Simulation summary

Crystal & Symmetry & Case & lab value & Method & Remark & Result \\
\hline
triclinic CdHgC₄N₄SeS₃ & P1, No. 1 & - & - & DFT (r2SCAN) & doubtful: two programs disagree under PBEsol & average volume per atom 21.1 Å³ per atom \\
D03 Fe₃Ge & - & - & Fe3Ge (P63/mmc): volume = 12.21 Å³/atom (diffraction) & optB88-vdW & - & average volume per atom 11.7 Å³ per atom \\
MgNbZn2 & Fm-3m & - & - & DFT-PBEsol & - & average volume per atom 15.9 Å³ per atom \\
trigonal YHf₂N₃ & P3̄m1, No. 164 & - & - & DFT-PBEsol & - & lowest Γ-point phonon frequency excluding acoustic modes (imaginary reported as negative) 103.9 cm^-1 \\
hexagonal Ti₃IrRhIn₃ & P6̄, No. 174 & - & - & DFT-PBEsol & - & lowest Γ-point phonon frequency excluding acoustic modes (imaginary reported as negative) 77.09 cm^-1 \\
delta-GaSe & P63mc & +1% uniaxial strain along [11-20] & unstrained GaSe (4-layer polytype, P63mc): a = 3.755, c = 31.99 Å (crystal structure determination); unstrained GaSe (hexagonal): density = 5.03 g/cm³ (300 K) & r2SCAN+D3(BJ) & - & lattice constant a 3.757 angstrom; unit-cell edge length c 32.11 angstrom; D_calc 5.000 g/cm³; ⟨dNN⟩ 2.443 angstrom; minimum first-shell distance around Ga 2.430 angstrom; maximum distance from Ga to its first-shell neighbors 2.463 angstrom \\
monoclinic Cd₂Hg₃STe₄ & Cm, No. 8 & uniaxial strain ε = -0.8% along [010] & - & N12 & - & strain-induced change in total energy 0.317 meV/atom; axial stress under uniaxial loading (tensile positive) -0.336 GPa \\
monoclinic OsRuFe₂P₈ & C2/m, No. 12 & - & - & DFT-PBEsol & - & calculated lowest direct band-gap energy E_dir 0.367 eV \\
cubic ScRhZn₄ & F4̄3m, No. 216 & uniaxial strain ε = +1.2% along [001] & - & DFT (r2SCAN) & doubtful & average ε∞ 27.59; long-wavelength index of refraction (isotropic average) 5.253 \\
h-BN & P6₃/mmc, No. 194 & [11̄00], [0001] shear strain component = +3% & BN (hexagonal (layered), P63/mmc): smallest direct gap = 6.42 eV (film, 300 K, photocurrent excitation spectroscopy) & GFN1-xTB (tight binding) & - & calculated lowest direct band-gap energy E_dir 3.969 eV \\
Zn4AsPN6 & Cm & -1% biaxial strain in the (010) plane & - & DFT (r2SCAN) & without LO-TO splitting & top zone-centre optical mode 959 cm^-1 \\
trigonal Au₂Ga₂Sn & P3̄m1, No. 164 & - & - & DFT (r2SCAN) & - & mean density of states in a window of roughly ±0.2 eV centred on EF 0.392 states/eV per atom; direction-averaged Drude plasma frequency 8.443 eV; ωp (basal plane) 8.478 eV; c-axis Drude plasma frequency 8.372 eV; orientation-averaged ρλ product 8.529 10⁻¹⁶ Ω m²; in-plane ρ0 × λ (⊥ c) 8.632 10⁻¹⁶ Ω m² \\
BeHgMg2Se4 & R3m & on the lattice of BeHgMg2S4 & - & hybrid DFT (HSE06) & - & calculated E_gap 2.11 eV \\
tetragonal HfCo₂Al & I4/mmm, No. 139 & - & HfCo2Al (Fm-3m): saturation moment per atom = 0.205 μB & DFT (r2SCAN) & - & net magnetization 0.25 μ_B/atom \\
Ta4W3 & P6/mmm & - & - & hybrid DFT (HSE06) & - & calculated E_gap 0.00 eV \\
trigonal Co₂Al₃ & P3̄m1, No. 164 & - & - & DFT-PBEsol & - & C33 312.2 GPa; C44 81.60 GPa; VRH Poisson's ratio 0.262; longitudinal sound speed in the polycrystalline material 7.285 km/s; polycrystalline transverse sound velocity 4.138 km/s; Debye temperature from elastic constants 577.9 K \\
tetragonal Rb₂SeCl₄IBr & I4mm, No. 107 & [100], [001] shear strain component = +2.25% & - & DFT-PBEsol & - & average ε∞ 4.303; long-wavelength index of refraction (isotropic average) 2.074 \\
beta1-Cu₃Al & Fm3̄m, No. 225 & - & - & SCAN & - & average volume per atom 11.9 Å³ per atom \\
cubic LiZrRhGe & F4̄3m, No. 216 & - & - & LMBJ & doubtful & conduction-band effective mass 4.59 m0 \\
monoclinic Ba₂GeSe₄ & P2₁/m, No. 11 & - & - & DFT (r2SCAN) & - & mean interatomic distance between barium and its 11 nearest neighbouring atoms 3.601 angstrom \\
Si3CSn2 & Imm2 & +1.5% biaxial strain in the (100) plane, other dimensions held & - & DFT (r2SCAN) & - & mean density of states in a window of roughly ±0.2 eV centred on EF 0.138 states/eV per atom; strain-induced change in total energy 6.091 meV/atom; half-trace of the in-plane stress tensor (compression negative) 3.021 GPa \\
trigonal CoNiW₂Sb₄ & P3̄m1, No. 164 & - & - & DFT (r2SCAN) & - & mean density of states in a window of roughly ±0.2 eV centred on EF 0.446 states/eV per atom \\
monoclinic RbAgSeTe₂ & C2/c, No. 15 & - & - & MACE-MPA-0 (machine-learned potential) & - & average volume per atom 34.2 Å³ per atom \\
trigonal MgCdSTe & P3m1, No. 156 & uniaxial strain ∥ [0001]: +1%, transverse dimensions constant & - & DFT-PBEsol & - & lowest Γ-point phonon frequency excluding acoustic modes (imaginary reported as negative) 38.96 cm^-1 \\